First-principles data

crystal & symmetry & system & observed & functional & remark & result \\
\hline
Ni$_{3}$Ge$_{2}$ & R-3m & - & - & r²SCAN & - & energy of the cheapest swap of two unlike atoms 2.17 eV \\
ZnHfO$_{3}$ & R3c & - & - & r²SCAN & - & energy of formation -2.87 eV/atom \\
Zn4V2O9 & P21 & - & - & r2SCAN+U & - & bulk modulus 111 GPa \\
Zr$_{5}$O$_{2}$N$_{5}$ & C2/m & - & - & r²SCAN & - & elongation of the equilibrium shape 1.01; flatness of the equilibrium shape 1.23; share of the equilibrium shape on its main form of face 23 %; mean surface energy of the equilibrium shape 1.578 J/m²; formation energy of a 5 nm particle -2.116 eV per atom; sphericity of the equilibrium shape 0.91 \\
In36ReTe18Se17 & P3m1 & - & - & r2SCAN+rVV10 & - & energy of formation -0.45 eV/atom \\
Hf$_{3}$B$_{4}$ & Immm & - & - & PBEsol & - & net moment 0.00 μB/atom \\
GdPt$_{2}$Zn$_{3}$ & P6/mmm & - & - & r²SCAN & the magnetic order is undecided & net moment 1.26 μB/atom \\
Sn$_{3}$GeO$_{5}$ & P2$_{1}$ & - & - & HSE06 & - & volume 16.8 Å³/atom \\
Ca$_{3}$In$_{2}$Br$_{8}$ & C2/m & - & - & r2SCAN+rVV10 & - & energy of formation -1.78 eV/atom \\
CaRh$_{3}$P$_{2}$ & C2/m & - & - & r²SCAN & - & calculated band gap 0.00 eV \\
2H-barium nickel trioxide & P6$_{3}$/mmc & - & - & r²SCAN & - & density 6.13 g/cm³; cohesive energy 5.00 eV/atom \\
Sr2PbO4-type dicadmium stannate & - & - & Cd2SnO4 (phase not stated): electron mass = 0.25 m_e (film, degenerate n-type, highest value among samples, infrared plasma reflectivity) & r2SCAN+rVV10 & - & mean electron mass 0.19 m_e \\
K$_{8}$Li$_{8}$Pb$_{7}$AlF$_{48}$ & P312 & - & - & r²SCAN & - & shear modulus 12 GPa; Young's modulus 32 GPa \\
HfZrS6 & Pm & - & - & HSE06 & - & calculated least direct gap 2.02 eV \\
chalcopyrite cadmium silicon diarsenide & - & - & band gap = 1.55 eV & evGW0 from r2SCAN & - & least direct gap by evGW0 1.61 eV \\
La$_{3}$GaSe$_{2}$ & Immm & neutral vacant gallium site & - & r2SCAN+rVV10 & - & change of the net moment by a vacancy 0.00 μB \\
Mn$_{2}$Ir(010) & Cmmm & - & - & r²SCAN & - & surface energy 2.47 J/m2 \\
HgCdSeS & Cc & - & - & r2SCAN+rVV10 & - & shear modulus 14 GPa; Young's modulus 39 GPa \\
ScIr$_{2}$O$_{6}$ & P-31m & - & - & r²SCAN & - & shear modulus 51 GPa; Young's modulus 141 GPa \\
CeB$_{12}$ (cerium dodecaboride) & Fm-3m & - & - & r²SCAN & - & net moment 0.00 μB/atom \\
K2NiF4-type dibarium stannate & - & - & - & HSE06 & - & calculated band gap 4.45 eV \\
Zr$_{5}$Ge$_{2}$ & C2/c & - & - & r²SCAN & - & net moment 0.00 μB/atom \\
ScTe$_{2}$ & P-3m1 & - & - & vdW-DF3-opt2 & - & density 5.68 g/cm³; energy above competing phases 119 meV/atom; states at Fermi level 0.65 per eV per atom \\
Ge$_{5}$Te$_{6}$(01-18) & R-3m & - & - & r²SCAN & on (01−18), next to Ge and Te & energy of H2's fragments side by side in r2SCAN 0.62 eV \\
WRu3Si2 & P4/mmm & (103) surface, slab: large & - & learned potential, on a structure that it relaxed and DFT didn't & - & adsorption energy of CO by a learned potential, on a structure that it relaxed and DFT didn't -1.851 eV \\
AlZr$_{3}$N$_{2}$(0001) & P6$_{3}$/mmc & - & - & learned potential, on a structure that it relaxed and DFT didn't & - & adsorption energy of CO by a learned potential, on a structure that it relaxed and DFT didn't -3.23 eV \\
ordered Sc$_{0.125}$Ga$_{0.875}$N & Cm & manganese on the scandium site & - & the study of a defect in HSE06 (with r2SCAN's lattice and size correction) & - & defect's donor level by HSE06, below the conduction-band bottom 2.13 eV; defect's acceptor level by HSE06, above the valence-band top 1.94 eV; defect's deepest level by HSE06, from the nearer band edge 1.44 eV \\
SrZnAsF & P4/nmm & - & - & HSE06 & - & calculated least direct gap 1.50 eV; density 5.28 g/cm³; energy above competing phases -4 meV/atom \\
CuGaGeS$_{3}$ & P1 & spin-restricted & - & r²SCAN & - & density 3.82 g/cm³; cohesive energy 3.64 eV/atom \\
BaB$_{2}$O$_{4}$ (barium metaborate) & Pbcn & - & BaB2O4 (β, R3c): band gap = 6.24 eV (single crystal, 298 K, indirect, optical absorption edge) & r²SCAN & - & calculated band gap 5.26 eV \\
CoMoC2O4N2H8 & P21/c & - & - & r²SCAN & the magnetic order is undecided & net moment 0.17 μB/atom \\
ordered Ta$_{0.5}$Nb$_{2.5}$C$_{2}$(100) & C2/m & - & - & r²SCAN & - & surface energy 2.24 J/m2 \\